First-principles data

[DFT (r2SCAN)] Sr3Nb4O12 [Im-3], Hf_{Nb}, 1 in 8: length of lattice vector a = 8.006 angstrom, mean distance between the dopant and its 6 nearest neighbours = 2.071 angstrom, volume change per atom = 0.462 %
[DFT (r2SCAN)] Ti2As [P31m], Mo_{Ti} (11-fold site), 1 in 18: length of lattice vector a = 6.842 angstrom, unit cell dimension c = 3.543 angstrom, mean distance between the dopant and its 11 nearest neighbours = 2.885 angstrom, volume change per atom = -0.252 %
[r²SCAN+D3(BJ)] ZrS3 [P2_1/m], Sn_{Zr}, 1 in 8: length of lattice vector a = 5.142 angstrom, b lattice parameter = 3.669 angstrom, unit cell dimension c = 9.096 angstrom, mean distance between the dopant and its 8 nearest neighbours = 2.765 angstrom, volume change per atom = 2.293 %
[DFT (r2SCAN)] MgPt3 [Pm-3m]: length of lattice vector a = 3.929 angstrom, volumetric mass density = 16.69 g/cm3, mean nearest-neighbour (NN) spacing = 2.778 angstrom, smallest interatomic separation = 2.778 angstrom [experiment: a = 3.906 Å (Cu3Au type)]
[r²SCAN+D3(BJ)] In3Ga5Se6S2 [P3m1]: length of lattice vector a = 3.805 angstrom, unit cell dimension c = 32.60 angstrom
[DFT (r2SCAN)] Mn3WO6 [R-3] (remark: not the ground state): length of lattice vector a = 8.850 angstrom, unit cell dimension c = 10.42 angstrom [experiment: a = 8.893, c = 10.478 Å (diffraction)]
[DFT (r2SCAN)] K2Li2ZrTe4 [C2], Hf substituting for Zr, 1 in 4: length of lattice vector a = 6.576 angstrom, b lattice parameter = 14.55 angstrom, unit cell dimension c = 6.564 angstrom, mean distance between the dopant and its 4 nearest neighbours = 2.715 angstrom, volume change per atom = -0.092 %
[DFT (r2SCAN)] Y4Bi3 [I-43d], Sb_{Bi}, 1 in 12: length of lattice vector a = 9.363 angstrom, mean distance between the dopant and its 8 nearest neighbours = 3.192 angstrom, volume change per atom = -0.445 %
[DFT (r2SCAN)] Ti2Ga [I4/mmm], Al substituting for Ga, 1 in 9: length of lattice vector a = 3.185 angstrom, unit cell dimension c = 9.591 angstrom, mean distance between the dopant and its 8 nearest neighbours = 2.768 angstrom, volume change per atom = 0.275 %
[DFT (r2SCAN)] MgP4 [P-1], Te_{P} (4-fold site), 1 in 24: length of lattice vector a = 5.119 angstrom, b lattice parameter = 5.214 angstrom, unit cell dimension c = 7.601 angstrom, mean distance between the dopant and its 2 nearest neighbours = 2.554 angstrom, volume change per atom = 1.709 %
[DFT (r2SCAN)] Be2Hg2STe3 [Pmm2]: length of lattice vector a = 4.105 angstrom, b lattice parameter = 4.176 angstrom, unit cell dimension c = 12.23 angstrom
[DFT (r2SCAN)] Sc4In2AlN7 [Cm]: length of lattice vector a = 13.86 angstrom, b lattice parameter = 3.183 angstrom, unit cell dimension c = 7.772 angstrom